Calculated properties

Within HSE03, GaAl$_2$Co$_2$Ir (space group I4/mmm) (remark: doubtful) is found to have an average volume per atom of 12 Å^3/atom.

Within optB88-vdW+U, Ni$_2$GeO$_4$ (space group Fd-3m) (under an applied pressure of 16 GPa) is found to have an average volume per atom of 9 Å^3/atom.

Within PBEsol+D3, AgLaOSe (space group P4/nmm) (uniaxially strained by -1% along [001]) is found to have an average volume per atom of 19 Å^3/atom.

Within MS1, BiSc$_2$S (space group C2/m) is found to have an average volume per atom of 22 Å^3/atom.

AlN (space group F-43m) (-3% biaxial strain in the (001) plane) was studied in PET-OMat-S (machine-learned potential), where its average volume per atom equals 10 Å^3/atom. When unstrained AlN (P63mc) is measured, the volume is 10.43 Å³/atom (diffraction).

Within DFT (r2SCAN), In$_2$Sr$_3$O$_5$Se (space group P4/mmm) is found to have an average volume per atom of 17 Å^3/atom.

Within DFT (r2SCAN), AlYO$_3$ (space group Imma) (uniaxially strained by -3% along [100]) is found to have an average volume per atom of 10 Å^3/atom. As measured, unstrained AlYO3 (P63/mmc) has a volume of 12.34 Å³/atom (diffraction).

Y$_4$LaSi$_2$O$_{12}$ (space group C2/m) was studied in DFT (r2SCAN), where its average volume per atom equals 13 Å^3/atom.

Within DFT (r2SCAN), GaCd$_2$NaSe$_3$S (space group Cm) is found to have an average volume per atom of 27 Å^3/atom.

Within DFT (r2SCAN), LaNiO3 (space group Imma) is found to have an average volume per atom of 11 Å^3/atom. Experimentally, LaNiO3 (R-3c) has a volume of 11.25 Å³/atom (diffraction).

HfZrS2Te2 (space group P3m1) was studied in optPBE-vdW, where its average volume per atom equals 28 Å^3/atom.

InBPAs (space group P3m1) was studied in DFT-PBEsol, where its average volume per atom equals 19 Å^3/atom.

CuScSi (space group P6$_3$/mmc) (under biaxial strain of -0.8% in the (0001) plane) was studied in hybrid DFT (HSE06), where its average volume per atom equals 16 Å^3/atom.

Within optB88-vdW, Cu$_2$LaMg (space group Fm-3m) (under biaxial strain of +3.6% in the (111) plane) is found to have an average volume per atom of 20 Å^3/atom.

Within hybrid DFT (HSE06), CdCuAgSiTe$_4$ (space group I-4) (under biaxial strain of +2% in the (110) plane) is found to have an average volume per atom of 31 Å^3/atom.

AlCu$_3$ (space group R-3m) was studied in mBEEF, where its average volume per atom equals 12 Å^3/atom.